Calculated properties

When GaN (P63mc) is measured, the formation enthalpy is -100 kJ/mol. At the PBE level, alpha-gallium nitride shows an E_f of -0.47 eV/atom.

According to rev-vdW-DF2, tetragonal AlIInP [P4mm] has an E_f of -0.13 eV/atom.